DFT results

| crystal | symmetry | case | lab value | functional | remark | energy of formation [eV/atom] |
|---|---|---|---|---|---|---|
| Ba2OBr2 | Ibam | - | - | MACE-MPA-0 (machine-learned potential) | - | -2.6 |
| TiTaSi4 | Amm2 | - | - | PBE | doubtful: it includes the strain energy of another functional's geometry | -0.4 |
| Rb2CsScF6 | I4/m | - | - | LDA | doubtful: it includes the strain energy of another functional's geometry | -3.5 |
| PtCu3Sn4 | P2/m | - | - | LDA | - | -0.1 |
| ScY2InO6 | R3 | - | - | LDA | - | -3.4 |
| Sn3Se2Te | P-3m1 | - | - | r2SCAN | - | -0.4 |
| CoZnVGe2 | Pmma | - | - | PBE | - | -0.1 |
| Bi4O4SeTe | C2/m | - | - | r2SCAN | doubtful: it includes the strain energy of another functional's geometry | -1.0 |
| SnO | Pmn21 | - | SnO (P4/nmm): formation enthalpy -285.8 kJ/mol (298 K, Barin thermochemical tables) | r2SCAN+rVV10 | - | -1.4 |
| Sr3Ga | Fm-3m | - | - | r2SCAN | - | 0.0 |
| ordered Mg0.25Zn0.75O | Pmc21 | Pmc21 ordered phase, 33% dissimilar pairs | - | SevenNet-0 (machine-learned potential) | - | -1.8 |
| GdYSb2 | R-3m | - | - | r2SCAN | doubtful: it includes the strain energy of another functional's geometry | -1.4 |
| Sr2CdWO6 | Imm2 | - | - | r2SCAN | - | -2.6 |
| ordered Sc0.5In0.5N | P4/mmm | - | - | PBEsol | - | -0.9 |
| SnGe13 | Cm | - | - | r2SCAN | doubtful: it includes the strain energy of another functional's geometry | 0.0 |
| wurtzite ZnTe | P63mc | - | ZnTe (zincblende (B3), F-43m): formation enthalpy -120 kJ/mol (298 K) | PET-OMat-S (machine-learned potential) | - | -0.5 |